DFT results

formula  symmetry  case  functional  remark  theoretical widest gap near the Fermi level [eV]  theoretical gap between filled and empty levels [eV]  experiment
defect chalcopyrite mercury gallium selenide  -  Sb_Se center, 1 of 20 replaced  r2SCAN  -  0.640  0.640  undoped HgGa2Se4 (I-4): band gap = 1.95 eV (300 K, unpolarized, optical absorption)
GeSi2  Cm  Si_Ge⁰ center (site 3 of 4), cell size N_atoms = 36  GFN1-xTB (tight binding)  -  0.287  0.287  -
MnCd4Te5  I-4  Cd_Te⁰ center (next to 4 Cd), cell size N_atoms = 30  HSE06  doubtful: the step to a band edge, which was taken from another method's bands, may not hold here  0.865  0.409  undoped MnCd4Te5 (alloy, F-43m): band gap = 1.72 eV (UV-visible-NIR absorption edge)
Sr2CaO3  P-3m1  F substituting for O (next to 3 Ca and 3 Sr), under -2.4% of biaxial strain in the (0001) plane ({111} on the underlying cubic axes), 1 in 12  PBE+D3  -  3.256  0.000  -